First-principles data

Task: estimate the r²SCAN+U+rVV10 result for the sodium iron oxide NaFeO2 (I-42d, no. 122).
Answer: computed least direct gap 3.59 eV

Experiment gives GeO2 (rutile, P42/mnm) a band gap of 4.6 eV. Experiment gives GeO2 (α) a density of 6.239 g/cm³.
Task: estimate the hybrid DFT (HSE06) result for GeO2 (Pnma).
Answer: computed least direct gap 5.07 eV and density 4.51 g/cm³

Task: estimate the r²SCAN+U result for BMnNbO5 (C2/c, no. 15).
Answer: computed least direct gap 2.37 eV

In experiments on NOTa (P21/c), the smallest direct gap is 2.67 eV (powder, optical).
Task: estimate the DFT (PBE) result for beta-NOTa.
Answer: computed least direct gap 2.20 eV

Task: estimate the hybrid DFT (HSE06) result for the calcium beryllium nitride CaBe2N2 (P4/mbm, no. 127).
Answer: computed least direct gap 2.02 eV, density 2.66 g/cm³ and energy above competing phases 42 meV/atom

Task: estimate the hybrid DFT (HSE06) result for GeH3Rb (R3m, no. 160).
Answer: computed least direct gap 2.67 eV

Task: estimate the hybrid DFT (HSE06) result for the barium beryllium tin oxide Ba2Be2SnO6 (R-3m, no. 166).
Answer: computed least direct gap 4.77 eV, density 5.82 g/cm³ and energy above competing phases 46 meV/atom

Q: What does r²SCAN+rVV10 give for the cesium aluminum chloride CsAlCl4 (Pnma, no. 62)?
A: The computed least direct gap is 6.24 eV.

Task: estimate the hybrid DFT (HSE06) result for the sodium tantalum sulfide Na3TaS4 (P-43m, no. 215).
Answer: computed least direct gap 4.40 eV

Q: What does hybrid DFT (HSE06) give for NaYBeF6 (P-6)?
A: The computed least direct gap is 9.16 eV.

Q: What does hybrid DFT (HSE06) give for Lu2O6S (C2/c, no. 15)?
A: The computed least direct gap is 7.36 eV.

Task: estimate the DFT (PBE) result for CsSb(PO4)2 (P-3).
Answer: computed least direct gap 3.08 eV

Q: What does hybrid DFT (HSE06) give for BBa2H3N2 (Cm, no. 8)?
A: The computed least direct gap is 4.46 eV.

Q: What does hybrid DFT (HSE06) give for the yttrium selenide Y2Se3 (Fddd, no. 70)?
A: The computed least direct gap is 2.11 eV.

Q: What does hybrid DFT (HSE06) give for PdSe4Te (P-1, no. 2)?
A: The computed least direct gap is 0.32 eV.

Q: What does r²SCAN+U+rVV10 give for Cr2F10Xe (P-1, no. 2)?
A: The computed least direct gap is 0.87 eV.